Computed values

monoclinic titanium tungsten silicide Ti15WSi16 [Cm, no. 8] by r2SCAN -> modulus of elasticity in shear 107 GPa, modulus of elasticity in tension 263 GPa
rhombohedral zirconium niobium carbide ZrNbC2 [R-3m, no. 166], Se in dilute solid solution by r2SCAN -> heat of solution of selenium on the carbon sublattice 1.46 eV, E_sol(Se_C) at the solubility limit 3.00 eV, relaxation volume of Se on the C site 14.8 Å³
monoclinic CrIr5 intermetallic [C2/m, no. 12] by r2SCAN -> enthalpy of formation -0.12 eV/atom
orthorhombic zirconium tin sulfide ZrSnS3 [Pnma, no. 62] by the study of doping limits (r2SCAN, against HSE06's band edges) -> n-type doping limit below the CBM -0.108 eV, p-type Fermi level limit above Ev 0.21 eV
TbTi2Ga4 [I4/mmm], (101) surface by r2SCAN -> WF 4.48 eV
rhombohedral barium magnesium carbonate (BaMg(CO3)2) [R-3c, no. 167] by a hybrid's calculation of manganese's light (HSE06 ΔSCF on r2SCAN+U's structure, scaled to measurement) -> Mn²⁺ emission energy 1.913 eV
SrAl2O4 [P21], (100) surface by r2SCAN -> surface energy σ 1.31 J/m^2
tetragonal Ga3Tc(NO2)4(NO3)16 [I-4, no. 82] by HSE06 -> theoretical band gap 1.62 eV
monoclinic potassium gold iodide KAuI3 [P2_1/c, no. 14] by r2SCAN+rVV10 -> modulus of elasticity in shear 6 GPa, modulus of elasticity in tension 17 GPa
tetragonal zirconium titanium germanide ZrTiGe(001) [I4/mmm, no. 139] by r2SCAN -> surface energy σ 1.73 J/m^2
Ag2AlBS4 [I-4] by r2SCAN -> high-frequency dielectric constant ε∞ (r2SCAN) 6.09
rhombohedral Zr6ON [R32, no. 155] by PBEsol -> bulk modulus K 141 GPa
triclinic indium gallium aluminum nitride InGa24Al7N32 [P1, no. 1] by r2SCANh -> enthalpy of formation -0.86 eV/atom
CaCuIn3 [Pnma], (212) surface by RPBE (remark: relaxed again to a volume 8% larger than its try's) -> RPBE adsorption energy of H -0.07 eV
cubic TbIrGa3 intermetallic [Pm-3m, no. 221], (221) slab by r2SCAN -> surface energy σ 1.39 J/m^2
orthorhombic hafnium titanium nitride HfTi2N [C222_1, no. 20] by r2SCAN -> bulk modulus K 167 GPa
triclinic barium nickel tin fluoride Ba8Ni7SnF32 [P1, no. 1] by r2SCAN+U (remark: the magnetic order is undecided) -> maximum magnetic moment on an individual atom 1.74 μB, μ0M 0.03 T, magnetic energy difference ΔE = E_other − EFM (lowest-energy other order) -23 meV per magnetic atom
tetragonal calcium zirconium vanadium oxide CaZrV2O8 [I-4m2, no. 119] by r2SCAN -> modulus of elasticity in shear 57 GPa, modulus of elasticity in tension 151 GPa
trigonal strontium zinc arsenide SrZn2As2 [P-3m1, no. 164] by r2SCAN, harmonic -> softest optical mode frequency at the Γ point (r2SCAN, negative for an unstable mode) 66 1/cm, ω_max(Γ) (r2SCAN, no LO-TO splitting) 194 1/cm, softest cell-doubling zone-boundary phonon in r2SCAN (imaginary frequencies given as negative) 37 1/cm, softest unstable phonon frequency calculated with the r2SCAN functional (negative, or 0 if there is none) 0 1/cm, highest frequency in the r²SCAN phonon dispersion 228 1/cm, first moment of the normalized r2SCAN phonon density of states 138 1/cm
trigonal iron silicide Fe5Si [P-3m1, no. 164], element: Fe by r2SCAN, contact part -> Fermi contact field at the iron nucleus 31.1 T
orthorhombic Y2TiO5 [Pnma], interstitial Fe by r2SCAN, against HSE06's band edges -> donor ionization energy ΔED from the conduction band edge 1.12 eV, distance of the deepest charge transition level from the closer band edge 2.52 eV
orthorhombic calcium bismuth arsenide Ca3BiAs [Pmmn, no. 59] by HSE06 -> theoretical minimum vertical gap between the valence and conduction bands 1.17 eV, theoretical fundamental gap including spin–orbit effects 0.90 eV
triclinic lithium manganese oxide Li6Mn2O7 [P-1, no. 2] by r2SCAN -> V/N 8.6 Å³/atom
Gd2Os [Pnma], (100) surface by r2SCAN+rVV10 (remark: perhaps lowered by a distortion) -> surface energy σ 1.18 J/m^2